* Ca2BiCl (space group P3m1): LDA G_Hill 10.05 GPa, E_VRH 27.27 GPa, second-order elastic constant C11 50.81 GPa, second-order elastic constant C12 21.59 GPa, second-order elastic constant C13 22.31 GPa
* GaAl2AsSb2 (space group Imm2): PET-OMat-S (machine-learned potential) G_Hill 31.04 GPa, E_VRH 77.38 GPa, ν_VRH 0.246, empirical-model Hv 4.687 GPa, speed of sound (longitudinal, polycrystalline) 4.588 km/s, polycrystalline transverse sound velocity 2.662 km/s
* Te-I: SevenNet-0 (machine-learned potential) (remark: doubtful: it relaxed to a cell whose proportions differ from the given one's by over 8%) G_Hill 3.38 GPa, E_VRH 7.14 GPa, second-order elastic constant C11 16.42 GPa, second-order elastic constant C12 4.19 GPa, second-order elastic constant C13 0.50 GPa, second-order elastic constant C33 0.50 GPa; vs observed: shear modulus 16.7 GPa (polycrystal, 298 K), Young's modulus 41.3 GPa (298 K, crystallographic direction not reported), C11 34.4 GPa (single crystal), C12 9 GPa (single crystal, 293 K, ultrasonic), C13 25.7 GPa (single crystal), C33 71.7 GPa (trigonal, single crystal, 298 K)
* Hf2TaC2N (space group P-3m1, no. 164): MACE-MPA-0 (machine-learned potential) G_Hill 194.8 GPa, E_VRH 480.9 GPa, second-order elastic constant C11 577.4 GPa, second-order elastic constant C12 186.8 GPa, second-order elastic constant C13 171.0 GPa, second-order elastic constant C33 511.3 GPa
* Ni2PAsS2 (space group P21, no. 4): PET-OMat-S (machine-learned potential) G_Hill 59.94 GPa, E_VRH 151.2 GPa
* Al3NP2 (space group P3m1, no. 156): PET-OMat-S (machine-learned potential) G_Hill 45.38 GPa, E_VRH 117.5 GPa, second-order elastic constant C11 147.7 GPa, second-order elastic constant C12 59.55 GPa, second-order elastic constant C13 59.86 GPa, second-order elastic constant C33 213.6 GPa
* Ba2LaAg5Se6 (space group C2/m): MACE-MPA-0 (machine-learned potential) G_Hill 18.07 GPa, E_VRH 47.43 GPa
* Al7PAs6 (space group R3, no. 146): PET-MAD-S 1.6 (machine-learned potential) G_Hill 40.76 GPa, E_VRH 102.3 GPa, second-order elastic constant C11 132.0 GPa, second-order elastic constant C12 42.67 GPa, second-order elastic constant C13 34.07 GPa, second-order elastic constant C33 140.4 GPa